Computed values

* HfLa2CaO6 [No. 146]: PBEsol ΔEf -3.43 eV/atom
* scheelite-type BaMoO4 [I41/a]: r2SCAN cell volume per atom 16.7 Å3/atom; vs experiment: volume = 16.67 Å³/atom (298 K, diffraction)